Computed values

We ran DFT-r2SCAN on CoFe3U2 (R-3m) and found that its atomic volume is 14.8 Å³ per atom.
When BaO8PbW2 (I-4) is calculated with r2SCAN+rVV10, the atomic volume is 15.6 Å³ per atom.
When BTa2 (I4/mcm) is calculated with DFT-r2SCAN, the atomic volume is 13.6 Å³ per atom. As measured, BTa2 (I4/mcm) has a volume of 13.56 Å³/atom (diffraction).
We ran r2SCAN+rVV10 on ordered Mg0.5Hg0.25Cd0.25Se (I-42m) and found that its atomic volume is 27.3 Å³ per atom.